Relaxed structures from a DFT study of interstitial Pt in MoSe2 (P63/mmc)

They can include metastable forms and reference structures, such as a clean host or a free molecule. Learned potentials proposed many of the starting structures, and made any amorphous part.

A periodic cell (Mo18PtSe36, charge +2), relaxed in r2SCAN+rVV10:
55
Lattice="9.916 0 0 4.958 8.5875 0 0 0 13.0926" pbc="T T T"
Pt 3.299 1.902 0.468
Se 1.514 0.874 1.698
Se 5.097 0.884 1.697
Se 8.264 0.957 1.706
Se 6.617 3.819 1.708
Se 9.918 3.82 1.705
Se 3.316 3.97 1.694
Se 4.961 6.677 1.704
Se 8.267 6.679 1.706
Se 11.578 6.683 1.697
Mo 3.296 1.901 3.284
Mo 6.626 1.915 3.37
Mo 9.887 1.913 3.371
Mo 4.973 4.778 3.369
Mo 8.262 4.771 3.354
Mo 11.55 4.784 3.362
Mo 6.599 7.606 3.371
Mo 9.92 7.609 3.364
Mo 13.219 7.628 3.36
Se 1.673 0.968 4.977
Se 4.93 0.967 4.975
Se 8.259 0.953 5.023
Se 3.302 3.793 4.97
Se 6.621 3.827 5.022
Se 9.914 3.828 5.019
Se 4.952 6.679 5.023
Se 8.268 6.681 5.019
Se 11.575 6.684 5.022
Se 3.306 1.906 8.094
Se 6.63 1.913 8.085
Se 9.898 1.909 8.084
Se 4.976 4.777 8.084
Se 8.266 4.768 8.118
Se 11.554 4.777 8.084
Se 6.606 7.608 8.083
Se 9.92 7.609 8.082
Se 13.222 7.628 8.111
Mo 1.616 0.933 9.715
Mo 5.002 0.931 9.717
Mo 3.308 3.869 9.719
Mo 8.267 0.964 9.755
Mo 6.61 3.815 9.758
Mo 9.927 3.813 9.756
Mo 4.968 6.676 9.754
Mo 8.267 6.695 9.757
Mo 11.565 6.677 9.752
Se 3.302 1.908 11.24
Se 6.604 1.899 11.406
Se 9.916 1.897 11.406
Se 4.948 4.775 11.407
Se 8.263 4.773 11.411
Se 11.572 4.777 11.409
Se 6.6 7.641 11.405
Se 9.921 7.639 11.408
Se 13.217 7.633 11.41

A periodic cell (Mo18PtSe36), relaxed in r2SCAN+rVV10:
55
Lattice="9.916 0 0 4.958 8.5875 0 0 0 13.0926" pbc="T T T"
Pt 3.284 1.893 0.466
Se 1.48 0.859 1.673
Se 5.119 0.88 1.674
Se 8.26 0.963 1.71
Se 6.622 3.824 1.706
Se 9.913 3.821 1.702
Se 3.319 3.992 1.672
Se 4.96 6.674 1.709
Se 8.265 6.678 1.701
Se 11.572 6.681 1.705
Mo 3.297 1.901 3.272
Mo 6.631 1.926 3.381
Mo 9.885 1.921 3.381
Mo 4.981 4.778 3.379
Mo 8.267 4.774 3.362
Mo 11.548 4.781 3.37
Mo 6.605 7.6 3.378
Mo 9.916 7.608 3.37
Mo 13.218 7.63 3.366
Se 8.26 0.949 5.039
Se 1.683 0.972 4.972
Se 4.925 0.972 4.97
Se 3.304 3.779 4.97
Se 6.627 3.827 5.035
Se 9.915 3.824 5.029
Se 4.952 6.678 5.038
Se 8.267 6.679 5.028
Se 11.572 6.68 5.032
Se 3.306 1.908 8.086
Se 6.629 1.918 8.079
Se 9.896 1.915 8.078
Se 4.976 4.78 8.079
Se 8.265 4.771 8.114
Se 11.552 4.781 8.078
Se 6.606 7.611 8.077
Se 9.918 7.613 8.078
Se 13.221 7.632 8.107
Mo 1.616 0.932 9.709
Mo 5 0.932 9.713
Mo 3.307 3.865 9.714
Mo 8.266 0.965 9.755
Mo 6.609 3.815 9.756
Mo 9.928 3.813 9.756
Mo 4.969 6.676 9.755
Mo 8.266 6.693 9.755
Mo 11.563 6.676 9.751
Se 3.301 1.905 11.25
Se 6.602 1.899 11.408
Se 9.925 1.896 11.407
Se 4.948 4.767 11.408
Se 8.265 4.771 11.415
Se 11.577 4.77 11.409
Se 6.606 7.644 11.407
Se 9.921 7.64 11.409
Se 13.22 7.63 11.411

A periodic cell (Mo18PtSe36, charge +1, atomic moments summing to 0.9 μB), relaxed in r2SCAN+rVV10:
55
Lattice="9.916 0 0 4.958 8.5875 0 0 0 13.0926" pbc="T T T"
Pt 3.295 1.898 0.466
Se 1.501 0.87 1.689
Se 5.105 0.883 1.689
Se 8.263 0.96 1.706
Se 6.618 3.822 1.707
Se 9.915 3.821 1.703
Se 3.316 3.978 1.686
Se 4.96 6.677 1.704
Se 8.266 6.679 1.703
Se 11.575 6.683 1.7
Mo 3.297 1.901 3.279
Mo 6.628 1.919 3.374
Mo 9.886 1.916 3.374
Mo 4.976 4.779 3.372
Mo 8.264 4.772 3.357
Mo 11.549 4.783 3.365
Mo 6.601 7.603 3.373
Mo 9.919 7.608 3.366
Mo 13.218 7.63 3.361
Se 1.677 0.969 4.975
Se 4.929 0.968 4.973
Se 8.26 0.951 5.029
Se 3.303 3.787 4.971
Se 6.624 3.826 5.028
Se 9.914 3.825 5.024
Se 4.952 6.679 5.03
Se 8.268 6.679 5.023
Se 11.574 6.682 5.027
Se 3.306 1.907 8.091
Se 6.63 1.916 8.082
Se 9.897 1.912 8.081
Se 4.976 4.779 8.082
Se 8.265 4.77 8.115
Se 11.553 4.78 8.081
Se 6.606 7.61 8.08
Se 9.919 7.611 8.08
Se 13.221 7.63 8.108
Mo 1.615 0.932 9.714
Mo 5.002 0.931 9.716
Mo 3.308 3.868 9.717
Mo 8.266 0.965 9.756
Mo 6.609 3.816 9.758
Mo 9.927 3.814 9.757
Mo 4.968 6.676 9.755
Mo 8.267 6.694 9.757
Mo 11.563 6.676 9.752
Se 3.302 1.906 11.242
Se 6.604 1.899 11.408
Se 9.92 1.897 11.408
Se 4.948 4.771 11.409
Se 8.264 4.772 11.414
Se 11.574 4.774 11.41
Se 6.603 7.642 11.408
Se 9.921 7.639 11.409
Se 13.218 7.631 11.411

A periodic cell (Mo18PtSe36, charge -2), relaxed in r2SCAN+rVV10:
55
Lattice="9.916 0 0 4.958 8.5875 0 0 0 13.0926" pbc="T T T"
Pt 14.87 8.586 0.003
Se 1.672 0.968 1.683
Se 4.965 0.978 1.702
Se 8.253 0.964 1.691
Se 3.328 3.815 1.706
Se 6.592 3.813 1.721
Se 9.916 3.817 1.681
Se 4.956 6.675 1.686
Se 8.257 6.685 1.683
Se 11.57 6.684 1.687
Mo 8.258 4.769 3.347
Mo 11.575 4.755 3.343
Mo 9.904 7.65 3.345
Mo 3.33 1.922 3.402
Mo 6.59 1.917 3.41
Mo 9.917 1.907 3.35
Mo 4.953 4.757 3.414
Mo 6.608 7.642 3.352
Mo 13.221 7.639 3.357
Se 4.959 0.946 5.042
Se 1.652 0.96 5.017
Se 8.274 0.958 5.021
Se 3.3 3.825 5.045
Se 6.623 3.83 5.042
Se 9.918 3.823 4.997
Se 4.963 6.696 5.021
Se 8.269 6.68 5.002
Se 11.557 6.676 4.995
Se 8.252 4.759 8.046
Se 11.572 4.762 8.042
Se 9.915 7.641 8.045
Se 3.317 1.913 8.09
Se 6.604 1.908 8.083
Se 9.911 1.892 8.064
Se 4.955 4.764 8.088
Se 6.6 7.629 8.064
Se 13.221 7.627 8.068
Mo 1.652 0.948 9.727
Mo 4.97 0.937 9.741
Mo 8.266 0.946 9.732
Mo 3.298 3.833 9.743
Mo 6.615 3.819 9.739
Mo 9.921 3.83 9.674
Mo 4.957 6.681 9.734
Mo 8.283 6.672 9.678
Mo 11.544 6.666 9.685
Se 3.304 1.903 11.398
Se 6.617 1.902 11.403
Se 9.919 1.908 11.399
Se 4.958 4.771 11.405
Se 8.281 4.775 11.366
Se 11.546 4.772 11.382
Se 6.619 7.626 11.393
Se 9.909 7.61 11.385
Se 13.204 7.621 11.4

A periodic cell (Mo18PtSe36, charge -1, atomic moments summing to 0.9 μB), relaxed in r2SCAN+rVV10:
55
Lattice="9.916 0 0 4.958 8.5875 0 0 0 13.0926" pbc="T T T"
Pt 9.914 -0.001 0
Se 1.663 0.964 1.694
Se 4.963 0.974 1.699
Se 8.256 0.966 1.699
Se 3.321 3.817 1.701
Se 6.599 3.816 1.71
Se 9.917 3.817 1.681
Se 4.96 6.675 1.696
Se 8.258 6.687 1.681
Se 11.574 6.687 1.682
Mo 8.26 4.772 3.344
Mo 11.572 4.765 3.341
Mo 9.91 7.643 3.341
Mo 3.322 1.919 3.387
Mo 6.59 1.917 3.394
Mo 9.915 1.912 3.356
Mo 4.953 4.753 3.396
Mo 6.611 7.636 3.358
Mo 13.218 7.636 3.359
Se 4.957 0.949 5.03
Se 1.653 0.96 5.015
Se 8.268 0.959 5.017
Se 3.299 3.823 5.032
Se 6.624 3.829 5.032
Se 9.919 3.827 4.999
Se 4.961 6.687 5.017
Se 8.273 6.681 5.001
Se 11.56 6.678 4.997
Se 3.314 1.909 8.089
Se 6.601 1.907 8.084
Se 9.913 1.901 8.068
Se 4.955 4.76 8.086
Se 8.25 4.759 8.054
Se 11.574 4.765 8.055
Se 6.606 7.629 8.068
Se 9.916 7.638 8.057
Se 13.22 7.628 8.07
Mo 4.964 0.944 9.745
Mo 1.655 0.952 9.726
Mo 8.263 0.951 9.727
Mo 3.302 3.823 9.745
Mo 6.613 3.816 9.742
Mo 9.921 3.834 9.691
Mo 4.959 6.676 9.729
Mo 8.283 6.671 9.693
Mo 11.552 6.669 9.7
Se 3.299 1.9 11.404
Se 6.615 1.9 11.404
Se 9.914 1.911 11.389
Se 4.957 4.771 11.405
Se 8.274 4.771 11.377
Se 11.553 4.77 11.386
Se 6.617 7.622 11.386
Se 9.911 7.613 11.388
Se 13.211 7.624 11.391

A periodic cell (Mo38PtSe76, charge +2), relaxed in r2SCAN+rVV10:
115
Lattice="-11.5687 -8.5875 0 -13.2214 5.725 0 -6.6107 0 -13.0926" pbc="T T T"
Pt -28.098 -0.954 -12.621
Se -16.677 -7.723 -11.419
Se -24.77 -4.802 -11.413
Se -21.484 -4.774 -11.416
Se -18.184 -4.766 -11.414
Se -14.869 -4.599 -11.413
Se -26.291 -1.995 -11.414
Se -23.102 -1.915 -11.411
Se -19.826 -1.906 -11.415
Se -16.538 -1.877 -11.414
Se -13.202 -1.879 -11.412
Se -9.918 -1.911 -11.413
Se -21.486 0.945 -11.413
Se -24.78 0.956 -11.407
Se -18.186 0.957 -11.416
Se -14.872 0.954 -11.416
Se -11.568 0.951 -11.416
Se -8.299 0.951 -11.416
Se -19.854 3.786 -11.416
Se -16.527 3.807 -11.413
Mo -18.217 -6.67 -9.754
Mo -14.874 -6.683 -9.826
Mo -26.432 -3.856 -9.751
Mo -23.132 -3.824 -9.754
Mo -19.83 -3.817 -9.759
Mo -16.55 -3.79 -9.752
Mo -8.269 -0.958 -9.755
Mo -18.182 -0.945 -9.752
Mo -14.872 -0.95 -9.756
Mo -23.136 1.904 -9.753
Mo -19.841 1.899 -9.751
Mo -16.529 1.907 -9.76
Mo -13.216 1.896 -9.751
Mo -9.927 1.906 -9.752
Mo -18.193 4.731 -9.753
Mo -13.195 -3.79 -9.746
Mo -21.473 -0.96 -9.749
Mo -24.753 -0.95 -9.746
Mo -11.562 -0.946 -9.748
Se -16.516 -7.629 -8.143
Se -21.482 -4.772 -8.098
Se -18.186 -4.77 -8.093
Se -14.875 -4.792 -8.139
Se -11.562 -4.769 -8.087
Se -26.46 -1.904 -8.14
Se -23.123 -1.918 -8.09
Se -19.826 -1.912 -8.095
Se -16.528 -1.896 -8.093
Se -13.217 -1.895 -8.089
Se -9.913 -1.911 -8.096
Se -21.487 0.948 -8.092
Se -8.277 0.949 -8.092
Se -18.181 0.957 -8.097
Se -14.879 0.953 -8.098
Se -11.569 0.954 -8.088
Se -19.845 3.806 -8.091
Se -16.53 3.805 -8.091
Se -13.214 3.802 -8.092
Se -11.61 -6.671 -4.974
Se -23.153 -3.853 -4.974
Se -19.82 -3.852 -4.973
Se -9.944 -3.784 -4.972
Se -21.486 -0.953 -4.983
Se -18.14 -0.946 -4.974
Se -19.807 1.941 -4.976
Se -18.177 -6.689 -4.929
Se -14.887 -6.674 -4.926
Se -16.518 -3.819 -4.931
Se -13.232 -3.807 -4.928
Se -14.861 -0.952 -4.926
Se -11.578 -0.943 -4.925
Se -8.266 -0.942 -4.928
Se -4.952 -0.941 -4.93
Se -16.517 1.915 -4.93
Se -13.227 1.898 -4.926
Se -9.92 1.899 -4.926
Se -14.884 4.769 -4.933
Mo -8.265 -4.714 -3.354
Mo -23.188 -1.935 -3.352
Mo -19.786 -1.934 -3.353
Mo -13.231 -7.628 -3.282
Mo -21.488 -4.764 -3.295
Mo -18.18 -4.777 -3.283
Mo -14.875 -4.772 -3.266
Mo -11.567 -4.772 -3.295
Mo -16.52 -1.904 -3.282
Mo -13.219 -1.905 -3.263
Mo -9.924 -1.902 -3.28
Mo -6.606 -1.902 -3.283
Mo -18.186 0.953 -3.298
Mo -14.877 0.951 -3.266
Mo -11.576 0.957 -3.263
Mo -8.263 0.959 -3.266
Mo -4.96 0.957 -3.264
Mo -16.531 3.82 -3.271
Mo -13.226 3.811 -3.282
Se -21.488 -0.953 -1.841
Se -14.874 -6.679 -1.607
Se -11.563 -6.691 -1.647
Se -23.146 -3.802 -1.647
Se -19.83 -3.801 -1.648
Se -16.533 -3.813 -1.617
Se -13.21 -3.825 -1.615
Se -9.904 -3.821 -1.648
Se -6.627 -3.82 -1.648
Se -18.193 -0.962 -1.648
Se -14.879 -0.957 -1.606
Se -11.567 -0.953 -1.605
Se -8.265 -0.957 -1.617
Se -4.963 -0.956 -1.609
Se -16.545 1.902 -1.619
Se -13.231 1.913 -1.607
Se -9.919 1.927 -1.616
Se -6.615 1.914 -1.607
Se -14.876 4.773 -1.618

A periodic cell (Mo38PtSe76, charge +1, atomic moments summing to 0.9 μB), relaxed in r2SCAN+rVV10:
115
Lattice="-11.5687 -8.5875 0 -13.2214 5.725 0 -6.6107 0 -13.0926" pbc="T T T"
Pt -28.101 -0.956 -12.619
Se -16.685 -7.727 -11.416
Se -24.775 -4.8 -11.404
Se -21.486 -4.772 -11.405
Se -18.188 -4.766 -11.406
Se -14.872 -4.592 -11.414
Se -26.288 -1.999 -11.414
Se -23.107 -1.912 -11.402
Se -19.828 -1.906 -11.404
Se -16.54 -1.881 -11.404
Se -13.203 -1.882 -11.404
Se -9.916 -1.908 -11.404
Se -21.486 0.948 -11.404
Se -24.78 0.958 -11.402
Se -18.186 0.955 -11.405
Se -14.874 0.953 -11.405
Se -11.569 0.953 -11.406
Se -8.297 0.954 -11.405
Se -19.851 3.789 -11.405
Se -16.529 3.806 -11.405
Mo -14.874 -6.681 -9.825
Mo -18.216 -6.667 -9.738
Mo -26.436 -3.856 -9.737
Mo -23.135 -3.821 -9.744
Mo -19.832 -3.815 -9.747
Mo -16.554 -3.792 -9.738
Mo -13.193 -3.79 -9.735
Mo -21.475 -0.958 -9.739
Mo -14.872 -0.951 -9.745
Mo -8.267 -0.956 -9.745
Mo -24.754 -0.944 -9.735
Mo -18.181 -0.945 -9.741
Mo -11.563 -0.945 -9.739
Mo -23.136 1.907 -9.744
Mo -19.84 1.901 -9.74
Mo -16.529 1.907 -9.747
Mo -13.217 1.899 -9.74
Mo -9.927 1.908 -9.74
Mo -18.19 4.731 -9.737
Se -16.509 -7.624 -8.134
Se -21.484 -4.769 -8.087
Se -18.187 -4.767 -8.078
Se -14.874 -4.795 -8.133
Se -11.56 -4.767 -8.076
Se -26.464 -1.899 -8.133
Se -23.125 -1.915 -8.079
Se -19.828 -1.91 -8.084
Se -16.527 -1.897 -8.081
Se -13.216 -1.896 -8.078
Se -9.913 -1.909 -8.086
Se -21.487 0.95 -8.083
Se -18.181 0.956 -8.084
Se -14.878 0.952 -8.088
Se -11.569 0.955 -8.078
Se -8.277 0.951 -8.079
Se -19.844 3.808 -8.078
Se -16.529 3.804 -8.077
Se -13.215 3.804 -8.079
Se -11.608 -6.671 -4.981
Se -23.152 -3.853 -4.979
Se -19.821 -3.852 -4.979
Se -9.943 -3.786 -4.978
Se -21.485 -0.953 -4.987
Se -18.142 -0.947 -4.979
Se -19.807 1.938 -4.98
Se -18.176 -6.689 -4.935
Se -14.885 -6.676 -4.933
Se -16.518 -3.821 -4.937
Se -13.231 -3.81 -4.935
Se -14.863 -0.954 -4.932
Se -11.576 -0.944 -4.932
Se -8.265 -0.944 -4.934
Se -4.953 -0.944 -4.935
Se -16.518 1.911 -4.935
Se -13.227 1.898 -4.932
Se -9.919 1.899 -4.933
Se -14.883 4.768 -4.938
Mo -8.264 -4.716 -3.357
Mo -23.186 -1.935 -3.357
Mo -19.787 -1.935 -3.356
Mo -13.229 -7.63 -3.287
Mo -21.487 -4.764 -3.3
Mo -18.18 -4.778 -3.287
Mo -14.873 -4.773 -3.272
Mo -11.565 -4.774 -3.301
Mo -16.521 -1.906 -3.286
Mo -13.218 -1.907 -3.27
Mo -9.923 -1.903 -3.285
Mo -6.606 -1.904 -3.287
Mo -18.186 0.951 -3.301
Mo -14.876 0.95 -3.271
Mo -11.574 0.957 -3.269
Mo -8.263 0.958 -3.272
Mo -4.959 0.955 -3.269
Mo -16.53 3.817 -3.276
Mo -13.224 3.81 -3.287
Se -21.487 -0.954 -1.835
Se -11.56 -6.689 -1.652
Se -23.143 -3.802 -1.651
Se -19.83 -3.802 -1.651
Se -9.903 -3.822 -1.651
Se -6.626 -3.822 -1.651
Se -18.191 -0.964 -1.651
Se -14.872 -6.68 -1.612
Se -16.53 -3.815 -1.621
Se -13.209 -3.826 -1.62
Se -14.877 -0.959 -1.611
Se -11.565 -0.953 -1.61
Se -8.264 -0.956 -1.62
Se -4.962 -0.957 -1.613
Se -16.542 1.901 -1.621
Se -13.228 1.912 -1.612
Se -9.918 1.925 -1.62
Se -6.613 1.913 -1.612
Se -14.875 4.772 -1.622

A periodic cell (Mo38PtSe76), relaxed in r2SCAN+rVV10:
115
Lattice="-11.5687 -8.5875 0 -13.2214 5.725 0 -6.6107 0 -13.0926" pbc="T T T"
Pt -28.103 -0.956 -12.62
Se -16.699 -7.734 -11.436
Se -24.781 -4.795 -11.401
Se -21.489 -4.768 -11.402
Se -18.189 -4.765 -11.408
Se -14.873 -4.578 -11.433
Se -26.277 -2.005 -11.432
Se -23.114 -1.906 -11.4
Se -19.83 -1.905 -11.403
Se -16.54 -1.889 -11.402
Se -13.204 -1.888 -11.402
Se -9.914 -1.905 -11.402
Se -14.874 0.95 -11.402
Se -24.78 0.961 -11.406
Se -21.485 0.951 -11.402
Se -18.184 0.955 -11.403
Se -11.569 0.955 -11.405
Se -8.29 0.959 -11.402
Se -19.844 3.794 -11.402
Se -16.528 3.805 -11.407
Mo -14.875 -6.68 -9.834
Mo -18.215 -6.661 -9.734
Mo -26.441 -3.856 -9.733
Mo -23.139 -3.817 -9.742
Mo -19.834 -3.813 -9.745
Mo -16.559 -3.795 -9.734
Mo -13.19 -3.793 -9.732
Mo -21.477 -0.956 -9.738
Mo -14.872 -0.955 -9.743
Mo -8.263 -0.953 -9.743
Mo -24.756 -0.937 -9.731
Mo -18.181 -0.947 -9.739
Mo -11.564 -0.944 -9.738
Mo -23.134 1.91 -9.743
Mo -19.838 1.902 -9.739
Mo -16.528 1.905 -9.745
Mo -13.217 1.9 -9.739
Mo -9.927 1.909 -9.739
Mo -18.184 4.732 -9.732
Se -16.501 -7.617 -8.136
Se -21.485 -4.767 -8.086
Se -18.188 -4.764 -8.075
Se -14.874 -4.802 -8.136
Se -11.559 -4.763 -8.074
Se -26.471 -1.894 -8.137
Se -23.129 -1.911 -8.075
Se -19.829 -1.909 -8.081
Se -16.527 -1.899 -8.077
Se -13.216 -1.898 -8.075
Se -9.912 -1.906 -8.085
Se -21.486 0.953 -8.081
Se -18.18 0.956 -8.082
Se -14.876 0.95 -8.085
Se -11.569 0.956 -8.075
Se -8.274 0.954 -8.076
Se -19.84 3.811 -8.075
Se -16.528 3.804 -8.073
Se -13.217 3.807 -8.075
Se -11.609 -6.672 -4.982
Se -23.151 -3.856 -4.98
Se -19.82 -3.854 -4.978
Se -9.942 -3.786 -4.98
Se -21.484 -0.954 -4.992
Se -18.141 -0.948 -4.978
Se -19.805 1.938 -4.98
Se -18.175 -6.691 -4.932
Se -14.885 -6.678 -4.93
Se -16.518 -3.822 -4.935
Se -13.232 -3.81 -4.934
Se -14.863 -0.954 -4.929
Se -11.575 -0.945 -4.929
Se -8.263 -0.945 -4.933
Se -4.952 -0.945 -4.932
Se -16.516 1.911 -4.932
Se -13.226 1.897 -4.929
Se -9.918 1.896 -4.931
Se -14.882 4.767 -4.936
Mo -8.262 -4.719 -3.36
Mo -23.182 -1.934 -3.361
Mo -19.788 -1.934 -3.358
Mo -13.227 -7.63 -3.285
Mo -21.485 -4.765 -3.3
Mo -18.179 -4.779 -3.285
Mo -14.872 -4.774 -3.27
Mo -11.564 -4.774 -3.302
Mo -16.52 -1.906 -3.283
Mo -13.218 -1.908 -3.267
Mo -9.921 -1.905 -3.283
Mo -6.604 -1.906 -3.284
Mo -14.874 0.95 -3.266
Mo -18.184 0.95 -3.299
Mo -11.571 0.956 -3.266
Mo -8.262 0.956 -3.269
Mo -4.957 0.954 -3.265
Mo -16.528 3.817 -3.272
Mo -13.222 3.81 -3.284
Se -21.486 -0.954 -1.83
Se -11.554 -6.689 -1.652
Se -23.138 -3.798 -1.651
Se -19.831 -3.8 -1.65
Se -9.9 -3.826 -1.651
Se -14.869 -6.68 -1.608
Se -16.53 -3.816 -1.619
Se -13.206 -3.827 -1.618
Se -6.627 -3.826 -1.65
Se -18.194 -0.965 -1.649
Se -14.876 -0.96 -1.607
Se -11.563 -0.954 -1.608
Se -8.262 -0.958 -1.617
Se -4.96 -0.958 -1.61
Se -16.541 1.901 -1.617
Se -13.224 1.913 -1.608
Se -9.915 1.925 -1.617
Se -6.611 1.913 -1.608
Se -14.871 4.772 -1.619

A periodic cell (Mo18PtSe36, charge +2), relaxed in HSE06:
55
Lattice="9.916 0 0 4.958 8.5875 0 0 0 13.0926" pbc="T T T"
Pt 3.3 1.904 0.474
Se 1.522 0.879 1.717
Se 5.088 0.888 1.717
Se 8.263 0.955 1.722
Se 6.615 3.819 1.724
Se 9.918 3.82 1.723
Se 3.314 3.962 1.714
Se 4.959 6.678 1.719
Se 8.267 6.679 1.723
Se 11.578 6.684 1.712
Mo 3.296 1.9 3.265
Mo 8.26 4.77 3.344
Mo 6.624 1.911 3.359
Mo 9.887 1.908 3.359
Mo 4.969 4.779 3.357
Mo 11.552 4.785 3.352
Mo 6.596 7.608 3.359
Mo 9.922 7.61 3.353
Mo 13.217 7.628 3.353
Se 4.929 0.967 4.949
Se 3.302 3.791 4.945
Se 1.673 0.967 4.951
Se 8.259 0.952 4.996
Se 6.62 3.825 4.994
Se 9.913 3.827 4.991
Se 4.952 6.678 4.996
Se 8.267 6.678 4.991
Se 11.573 6.683 4.997
Se 3.307 1.907 8.121
Se 6.629 1.914 8.112
Se 9.9 1.91 8.111
Se 4.975 4.778 8.112
Se 8.266 4.769 8.142
Se 11.556 4.778 8.111
Se 6.606 7.611 8.111
Se 9.921 7.611 8.109
Se 13.222 7.629 8.134
Mo 1.62 0.936 9.73
Mo 5 0.933 9.73
Mo 3.309 3.865 9.732
Mo 8.268 0.966 9.761
Mo 6.61 3.816 9.766
Mo 9.929 3.814 9.764
Mo 4.97 6.676 9.76
Mo 8.268 6.696 9.764
Mo 11.564 6.677 9.758
Se 3.303 1.907 11.241
Se 6.607 1.898 11.39
Se 9.915 1.897 11.39
Se 4.949 4.776 11.391
Se 8.264 4.773 11.392
Se 11.572 4.778 11.393
Se 6.6 7.64 11.389
Se 9.922 7.638 11.392
Se 13.218 7.632 11.39

A periodic cell (Mo18PtSe36, charge +1, net moment 1 μB), relaxed in HSE06:
55
Lattice="9.916 0 0 4.958 8.5875 0 0 0 13.0926" pbc="T T T"
Pt 3.296 1.9 0.47
Se 1.508 0.874 1.71
Se 5.097 0.886 1.709
Se 8.262 0.959 1.724
Se 6.617 3.822 1.726
Se 9.915 3.821 1.723
Se 3.314 3.972 1.708
Se 4.958 6.678 1.723
Se 8.265 6.679 1.723
Se 11.575 6.683 1.718
Mo 3.296 1.9 3.261
Mo 6.627 1.916 3.366
Mo 9.886 1.913 3.367
Mo 4.972 4.78 3.365
Mo 8.262 4.771 3.352
Mo 11.55 4.784 3.359
Mo 6.599 7.605 3.365
Mo 9.919 7.609 3.359
Mo 13.217 7.629 3.358
Se 4.927 0.968 4.948
Se 3.303 3.783 4.947
Se 8.26 0.95 5.005
Se 1.679 0.969 4.951
Se 6.622 3.825 5
Se 9.913 3.824 4.998
Se 4.952 6.678 5.004
Se 8.267 6.677 4.997
Se 11.573 6.681 5.002
Se 3.306 1.908 8.115
Se 6.63 1.916 8.107
Se 9.898 1.913 8.106
Se 4.975 4.78 8.107
Se 8.266 4.771 8.138
Se 11.554 4.781 8.105
Se 6.606 7.612 8.106
Se 9.92 7.613 8.105
Se 13.221 7.631 8.133
Mo 1.619 0.935 9.723
Mo 5 0.933 9.724
Mo 3.309 3.865 9.726
Mo 8.267 0.966 9.759
Mo 6.609 3.816 9.761
Mo 9.93 3.814 9.76
Mo 4.97 6.676 9.758
Mo 8.268 6.695 9.76
Mo 11.562 6.676 9.756
Se 3.303 1.906 11.243
Se 6.605 1.899 11.39
Se 9.92 1.897 11.389
Se 4.949 4.771 11.391
Se 8.265 4.772 11.391
Se 11.576 4.774 11.392
Se 6.603 7.641 11.389
Se 9.922 7.638 11.391
Se 13.219 7.631 11.389

A periodic cell (Mo18PtSe36), relaxed in HSE06:
55
Lattice="9.916 0 0 4.958 8.5875 0 0 0 13.0926" pbc="T T T"
Pt 3.285 1.892 0.471
Se 1.482 0.86 1.69
Se 5.116 0.88 1.692
Se 8.26 0.962 1.731
Se 6.621 3.824 1.729
Se 9.912 3.821 1.726
Se 3.317 3.988 1.69
Se 4.959 6.674 1.73
Se 8.264 6.678 1.725
Se 11.572 6.681 1.727
Mo 3.296 1.9 3.253
Mo 6.628 1.923 3.379
Mo 9.885 1.919 3.378
Mo 4.979 4.777 3.377
Mo 8.266 4.773 3.362
Mo 11.549 4.78 3.368
Mo 6.603 7.601 3.376
Mo 9.916 7.609 3.368
Mo 13.217 7.63 3.366
Se 1.687 0.975 4.948
Se 4.919 0.975 4.946
Se 3.304 3.772 4.946
Se 8.26 0.95 5.015
Se 6.626 3.827 5.011
Se 9.914 3.824 5.006
Se 4.953 6.678 5.014
Se 8.267 6.679 5.005
Se 11.57 6.679 5.009
Se 3.306 1.909 8.107
Se 6.629 1.917 8.103
Se 9.897 1.914 8.101
Se 4.976 4.781 8.103
Se 8.266 4.772 8.134
Se 11.553 4.781 8.101
Se 6.606 7.613 8.101
Se 9.919 7.614 8.101
Se 13.221 7.632 8.131
Mo 1.622 0.936 9.715
Mo 4.997 0.936 9.718
Mo 3.309 3.861 9.719
Mo 8.267 0.967 9.755
Mo 6.609 3.816 9.756
Mo 9.931 3.813 9.756
Mo 4.971 6.676 9.755
Mo 8.267 6.695 9.756
Mo 11.562 6.676 9.752
Se 3.302 1.905 11.252
Se 6.602 1.899 11.387
Se 9.925 1.896 11.386
Se 4.948 4.767 11.387
Se 8.266 4.771 11.389
Se 11.579 4.77 11.388
Se 6.606 7.645 11.387
Se 9.921 7.641 11.388
Se 13.22 7.631 11.386

A periodic cell (Mo18PtSe36, charge -2), relaxed in HSE06:
55
Lattice="9.916 0 0 4.958 8.5875 0 0 0 13.0926" pbc="T T T"
Pt 14.871 8.587 0.001
Se 1.664 0.963 1.701
Se 4.965 0.979 1.724
Se 8.258 0.96 1.709
Se 3.329 3.815 1.728
Se 6.59 3.811 1.745
Se 9.915 3.816 1.707
Se 4.955 6.683 1.704
Se 8.257 6.684 1.709
Se 11.569 6.684 1.713
Mo 9.915 1.906 3.349
Mo 8.259 4.767 3.347
Mo 11.572 4.754 3.344
Mo 9.902 7.649 3.346
Mo 3.325 1.919 3.397
Mo 6.593 1.915 3.406
Mo 4.952 4.76 3.409
Mo 6.607 7.641 3.351
Mo 13.219 7.638 3.357
Se 4.959 0.947 5.016
Se 1.65 0.959 4.993
Se 8.275 0.957 4.998
Se 3.3 3.825 5.018
Se 6.622 3.829 5.016
Se 9.918 3.821 4.974
Se 4.963 6.697 4.998
Se 8.268 6.68 4.978
Se 11.557 6.675 4.971
Se 3.317 1.913 8.115
Se 6.606 1.908 8.108
Se 9.911 1.891 8.087
Se 4.956 4.766 8.111
Se 8.253 4.759 8.071
Se 11.573 4.763 8.069
Se 6.599 7.63 8.088
Se 9.915 7.64 8.071
Se 13.223 7.628 8.092
Mo 1.654 0.95 9.728
Mo 4.972 0.938 9.74
Mo 8.267 0.947 9.733
Mo 3.301 3.834 9.742
Mo 6.615 3.82 9.739
Mo 9.922 3.827 9.678
Mo 4.958 6.681 9.736
Mo 8.28 6.674 9.681
Mo 11.548 6.668 9.69
Se 8.283 4.776 11.342
Se 3.305 1.903 11.372
Se 6.617 1.903 11.377
Se 9.919 1.903 11.382
Se 4.958 4.772 11.379
Se 11.545 4.772 11.358
Se 6.614 7.629 11.376
Se 9.909 7.61 11.363
Se 13.21 7.625 11.383
